GdFeO3-type YTiO$_{3}$
functional: vdW-DF3-opt2
Ti spin moment: 0.62 μB
experimental value: ordered moment 0.753 μB (for Ti, the component along the 7.6 Å axis, at 2 K, by neutron diffraction, on a powder)